PBE+D3(BJ) predicts that ordered TiSe1.5Te0.5 (#164) has a density of electronic states g(E) within roughly 0.4 eV on either side of the Fermi level of 0.406 states/eV per atom. PET-MAD-S 1.6 (machine-learned potential) gives Al2NP (#26) a lowest ω_opt(Γ) (< 0 if imaginary) of 150.9 cm⁻¹. r²SCANh gives Sr2ScNbO6 (#87) a computed bandgap of 4.34 eV. DFT (PBE) predicts that TaV2MoCN3 (#156) (+1.2% biaxial strain in the (0001) plane) has a mean atomic volume of 9.9 Å3/atom. revPBE+D3(BJ) predicts that ordered Sn0.25Si0.75S2 (#5) (remark: doubtful: it relaxed to a cell whose proportions differ from the given one's by over 8%) has a computed minimum direct band gap of 2.004 eV. DFT (PBEsol) gives Ga3Sc2AlPN5 (#143) a cell parameter a of 5.871 Å, a length of lattice vector c of 5.328 Å, a crystal density of 4.460 g/cm^3, an average nearest-neighbor distance of 1.993 Å, a minimum first-shell distance around P of 2.354 Å and a distance from P to its farthest first-shell neighbor of 2.704 Å. MACE-MPA-0 (machine-learned potential) predicts that Ca2TiSnO6 (#225) (remark: without LO-TO splitting) has a top zone-centre optical mode of 834 cm⁻¹. SCAN gives CdZnSi (#187) (at 8 GPa) a density of electronic states g(E) within roughly 0.2 eV on either side of the Fermi level of 0.305 states/eV per atom. TASK predicts that Sc2GaN3 (#164) has a computed minimum direct band gap of 2.867 eV. DFT (PBE) gives In2Al3P2As3 (#8) a cell parameter a of 13.62 Å, a b lattice parameter of 4.109 Å, a length of lattice vector c of 10.09 Å, a crystal density of 4.039 g/cm^3, an average nearest-neighbor distance of 2.452 Å and a conventional unit-cell parameter β of 119.6 degrees. DFT (PBE) predicts that CrFeO3 (#161) (+1% biaxial strain in the (0001) plane) has a computed minimum direct band gap of 0.592 eV. Experiment gives unstrained CrFeO3 (alloy, R-3c) a band gap of 1.67 eV (diffuse reflectance at room temperature). r2SCAN meta-GGA predicts that NbWTi2O8 (#6) (-1.5% biaxial strain in the (001) plane) has a density of electronic states g(E) within roughly 0.4 eV on either side of the Fermi level of 0.386 states/eV per atom, an E(ε) − E(0) of 4.505 meV per atom and an average in-plane stress (tensile positive) of -4.503 GPa. PET-OMat-S (machine-learned potential) gives Ga3Al3N4As2 (Pmm2) (remark: without LO-TO splitting) a top zone-centre optical mode of 604 cm⁻¹. DFT (PBE) gives B1 TaC a mean atomic volume of 11.2 Å3/atom. When it is measured, the volume is 11.04 Å³/atom (diffraction). SevenNet-l3i5 (machine-learned potential) predicts that YSc2In2N5 (#63) has a transverse wave speed c_T in a polycrystalline solid of 3.899 km s⁻¹ and a Θ_D (elastic) of 550.8 K. PBE+D3(BJ) gives 1T-HfS2 (remark: without LO-TO splitting) a top zone-centre optical mode of 333 cm⁻¹. In experiments on HfS2 (P-3m1), the highest zone-centre phonon is 337.4 cm⁻¹ (1T, single crystal, 300 K, Raman scattering).